Simulation summary

With DFT (r2SCAN), we obtain for RuIrO4 in Cmmm a formation energy per atom of -1.09 eV per atom.

Experimentally, Sc4C3 (I-43d) has a bulk modulus of 157 GPa. Calculations on rhombohedral Sc4C3 in R-3m with PET-OMat-S (machine-learned potential) yield a bulk modulus of 118 GPa.

With DFT-PBEsol, we obtain for B2 TiZn in Pm-3m an arithmetic mean of the Voigt and Reuss shear moduli of 56.17 GPa, an aggregate Young's modulus Y (VRH) of 146.8 GPa, a C11 of 153.6 GPa, a C12 of 113.5 GPa, a C44 of 108.6 GPa and a Poisson's ratio νH in the Hill approximation of 0.307.

Calculations on trigonal GaAl5P6 in P3m1 (on the lattice of GaAl5As6) with DFT-PBE yield a low-frequency dielectric constant of 12.1.

Calculations on Cu2CdSiSe4 in I-4 with PET-OMAD-S (machine-learned potential) yield a lowest Γ-point phonon frequency excluding acoustic modes (imaginary reported as negative) of 51.48 cm⁻¹.

Calculations on orthorhombic potassium tritelluride (K2Te3) in Pnma with DFT-PBEsol (remark: doubtful: the k-points may have missed a band edge, or a crossing of bands) yield an electron band mass of 0.25 m₀.

Calculations on AlNO4 in P21 with HSE06@PBE yield a calculated min. direct gap of 7.819 eV.

With DFT-PBE, we obtain for B2 ScRu in Pm-3m a C44 of 44.27 GPa, a Poisson's ratio νH in the Hill approximation of 0.330, a speed of sound (longitudinal, polycrystalline) of 5.429 km/s, a polycrystalline shear wave velocity of 2.736 km/s and an elastic Debye temperature θD of 358.1 K.

Calculations on tetragonal ScGaAl2N4 in P-42m with hybrid DFT (HSE06) yield a calculated bandgap energy of 4.32 eV.

With MACE-MPA-0 (machine-learned potential), we obtain for GaTa in Cmmm (+1.5% uniaxial strain along [010]) a lowest Γ-point phonon frequency excluding acoustic modes (imaginary reported as negative) of 54.39 cm⁻¹.

With HSE06@PBE, we obtain for rhombohedral GeSiC2 in R3m a calculated bandgap energy of 2.00 eV.

With PET-MAD-S 1.6 (machine-learned potential), we obtain for tetragonal Cs2PbGeBr6 in P4/mmm a volume per atom of 38.2 Å³ per atom.

Calculations on orthorhombic HfNbTi2O8 in Cmmm with DFT (r2SCAN) (remark: doubtful) yield a maximum atom-resolved spin moment of 0.279 μ_B.

Calculations on trigonal CdZnSSe in P3m1 (at 6 GPa) with DFT-PBEsol (remark: without LO-TO splitting) yield an ω_max(Γ) of 314 cm⁻¹.

Calculations on orthorhombic GeTi2VO8 in Cmm2 with revPBE yield a magnetic moment of 0.08 Bohr magnetons per atom.

Calculations on Na6PBi in P-6m2 (+1.5% biaxial strain in the (0001) plane) with DFT-PBEsol (remark: without LO-TO splitting) yield an ω_max(Γ) of 216 cm⁻¹.

With MACE-MPA-0 (machine-learned potential), we obtain for cubic Na3AgO in Pm-3m (-2.4% biaxial strain in the (001) plane) a volume per atom of 20.2 Å³ per atom.

Calculations on YSn3 in Fm-3m (on the lattice of YCd3) with PW91 (remark: without LO-TO splitting) yield an ω_max(Γ) of 148 cm⁻¹.

In experiments on ZnS (phase not stated), the electron mass is 0.28 m_e (300 K). Calculations on 4H-zinc sulphide in P63mc with DFT (r2SCAN) yield an electron band mass of 0.20 m₀.

Calculations on orthorhombic MnCu7Bi4 in Amm2 with SevenNet-l3i5 (machine-learned potential) (remark: doubtful: it relaxed to a cell whose proportions differ from the given one's by over 8%) yield a formation energy per atom of 0.12 eV per atom.

With DFT (r2SCAN), we obtain for monoclinic Ga7BP8 in Pm (remark: without LO-TO splitting) an ω_max(Γ) of 622 cm⁻¹.

With PET-OMAD-S+D3(BJ) (machine-learned potential), we obtain for monoclinic InGa3Se4 in Cm (+1.5% uniaxial strain along [100]) a strain energy of 0.750 meV per atom and a uniaxial stress (tension positive) of 0.636 GPa.

With DFT (LDA), we obtain for Tl4C3 in R-3m a volume per atom of 18.3 Å³ per atom.

With DFT-PBEsol, we obtain for rhombohedral Ba2STe in R-3m (+1.5% biaxial strain in the (0001) plane, other dimensions held) a lowest Γ-point phonon frequency excluding acoustic modes (imaginary reported as negative) of 67.99 cm⁻¹.